compound & symmetry & system & experiment & functional & remark & result \\
\hline
ZrHfGa2P4F2 & Imm2 & at a pressure of 2 GPa & - & PBE0 & - & calculated energy gap 1.08 eV \\
MoNbN2 & P-3m1 & (0001)-plane biaxial strain: +1.6% & - & PBE & - & average volume per atom 10.7 Å^3/atom \\
NbTa2HfC4 & R3m & using the HfTa2VC4 cell parameters & - & rVV10 & - & average DOS within approximately ±0.2 eV of the Fermi level 0.277 states/eV per atom \\
PbSiGe6 & Amm2 & - & - & SCAN & doubtful: the k-mesh, or the interpolation on it, may be too coarse & average DOS within approximately ±0.2 eV of the Fermi level 0.068 states/eV per atom \\
Ge2SbGaS5 & P3m1 & - & - & LAK & doubtful: the gap is so narrow that the bands may be inverted & effective mass of electrons 0.28 m_0 \\
IrCo2Si6 & I4/mmm & - & - & PBE & - & average volume per atom 13.7 Å^3/atom \\
VSnHfTe6 & P3m1 & - & - & LDA & - & average DOS within approximately ±0.2 eV of the Fermi level 0.623 states/eV per atom; spin polarization near EF 40.26 %; highest spin moment of any atom 1.374 μB \\
HfNbCN & R3m & at 5 GPa & - & MACE-MPA-0 (machine-learned potential) & - & average volume per atom 11.3 Å^3/atom \\
Sn4MgS3Se2 & Cm & - & - & PBE & - & E_form -0.58 eV per atom \\
InBPAs & P3m1 & (10-10)-plane biaxial strain: -0.8% & - & LDA & - & average DOS within approximately ±0.2 eV of the Fermi level 0.081 states/eV per atom; E_strain 1.632 meV per atom; mean in-plane stress (negative in compression) -1.666 GPa \\
VO2 & Imma & - & - & SevenNet-l3i5 (machine-learned potential) & - & total-energy difference E − E_I4/mmm -28.18 meV per atom \\
TiNb2S4Se2 & P-3m1 & - & - & PBE+D3(BJ) & - & mass density 5.047 g/cm^3; average nearest-neighbor distance 2.476 Å; lattice parameter a 3.370 Å; c 17.39 Å; ⟨d⟩ from the Nb site to its 6 NNs 2.530 Å \\
HgCd3Te4 & R3m & - & - & Stillinger-Weber (force field) & - & average volume per atom 33.9 Å^3/atom \\
Mn2Ta Laves phase & - & - & formation enthalpy -43.51 kJ/mol, or -0.1503 eV/atom (C14 Laves, MgZn2-type, high-temperature direct synthesis calorimetry) & revTPSS & - & E_form -0.23 eV per atom \\
In2Ga2AlAs5 & Imm2 & +2.4% biaxial strain in the (001) plane & - & PBEsol & - & lattice parameter a 4.221 Å; lattice constant b 4.226 Å; c 28.48 Å; mass density 5.037 g/cm^3; average nearest-neighbor distance 2.521 Å; minimum first-shell distance around As 2.489 Å \\
GaInPAs & P3m1 & at a pressure of 1 GPa & - & HSE06+D3(BJ) & - & calculated energy gap 0.73 eV \\